HSE predicts that PbPt5P [P4/mmm] (+2.4% (110) biaxial strain) has an average volume per atom of 17 Å^3/atom.
WC predicts that Al3Ga2InP6 [P3m1] has an average volume per atom of 21 Å^3/atom.
SevenNet-l3i5 (machine-learned potential) predicts that Heusler GaMnCo2 has an average volume per atom of 12 Å^3/atom.
GGA-PBEsol predicts that AuSr2SbO6 [C2/m] has an average volume per atom of 14 Å^3/atom.
GGA-PBEsol predicts that MnCaNa2P2O8 [P-3m1] has an average volume per atom of 12 Å^3/atom.
GGA-PBEsol predicts that BaSr3Y2O6 [C2] has an average volume per atom of 16 Å^3/atom.
GGA-PBEsol predicts that ordered Mg0.25Cd0.75ZrBi [Amm2] has an average volume per atom of 24 Å^3/atom.
rev-vdW-DF2 gives SbGa3Se6 [P21/m] an average volume per atom of 25 Å^3/atom.
GGA-PBEsol gives CaCoS2O8 [C2/m] (-0.5% uniaxial strain along [100]) an average volume per atom of 12 Å^3/atom.
TPSS gives Mo5W2Ta [P42/mmc] an average volume per atom of 16 Å^3/atom.
r2SCAN+D3(BJ) gives H4GeNCl3 [R3] an average volume per atom of 17 Å^3/atom.
GGA-PBEsol predicts that Sc5GeSeS4 [C2/m] (+1.2% (010) biaxial strain) has an average volume per atom of 20 Å^3/atom.
GGA-PBEsol predicts that K3Tl2Br5 [I4/mmm] has an average volume per atom of 35 Å^3/atom.
GGA-PBEsol predicts that CrCo2 [Cmcm] (-1% biaxial strain in the (001) plane) has an average volume per atom of 10 Å^3/atom.
BEEF-vdW predicts that AgSnBi [I4mm] has an average volume per atom of 27 Å^3/atom.
r²SCAN gives Ag2YSi2 [I4/mmm] an average volume per atom of 18 Å^3/atom.
BEEF-vdW gives GaInTe3 [R3m] an average volume per atom of 31 Å^3/atom.
GGA-PBEsol gives ordered Sn0.5Ge0.5Si2N4 [I-4] an average volume per atom of 11 Å^3/atom.
PET-OMat-S (machine-learned potential) predicts that Ti3Pd5 [P4/mmm] (+2.4% uniaxial strain along [100]) has an average volume per atom of 16 Å^3/atom.
r²SCAN predicts that InSc2Se [R-3m] has an average volume per atom of 22 Å^3/atom.
PET-OMAD-S (machine-learned potential) predicts that InTlSe [C2/m] (+1.5% (001) biaxial strain) has an average volume per atom of 29 Å^3/atom.
r²SCAN gives Cu2SiSe3 [Cc] an average volume per atom of 21 Å^3/atom.
In the lab, unstrained Bi4Se3 (R-3m) shows a volume of 30.08 Å³/atom (diffraction). rVV10 gives laitakarite (Bi4Se3) [R-3m] (-1.2% uniaxial strain along [11-20]) an average volume per atom of 32 Å^3/atom.
WC gives ZnNaRb2F6 [Fm-3m] an average volume per atom of 15 Å^3/atom.
r2SCAN+rVV10 predicts that PtTiSe3Te [Cm] (at 1.5 gigapascals) has an average volume per atom of 23 Å^3/atom.
HSE predicts that ZrAg2Cs2Se4 [P1] has an average volume per atom of 35 Å^3/atom.
GGA-PBEsol gives HfFeBC [P4/nmm] (remark: not the ground state) an average volume per atom of 10 Å^3/atom.
GGA-PBEsol gives ZnNi9P2 [P4/mmm] an average volume per atom of 10 Å^3/atom.
MACE-MPA-0 (machine-learned potential) predicts that TaWNiAl5 [Pmm2] has an average volume per atom of 15 Å^3/atom.
GGA-PBEsol gives Co7Rh [P-6m2] (-2.4% (11-20) biaxial strain) an average volume per atom of 11 Å^3/atom.
HSE predicts that CdBa2O3 [I4/mmm] has an average volume per atom of 19 Å^3/atom.
CHGNet 0.3.0 (machine-learned potential) gives ordered MgSe0.125Te0.875 [Pmm2] (uniaxially strained by +3% along [010]) an average volume per atom of 34 Å^3/atom.